Computed values

thallium bismuth sulfide in R-3m, +1.5% biaxial (0001) strain at constant perpendicular cell length | WC | strain energy: 3.870 meV/atom | mean in-plane normal stress in the tension-positive convention: 1.633 GPa
tetragonal SrTiO3 in I4/mcm | B3LYP | computed bandgap energy: 3.76 eV [experiment: band gap 3.25 eV (perovskite, single crystal, 8 K, time-gated photoluminescence)]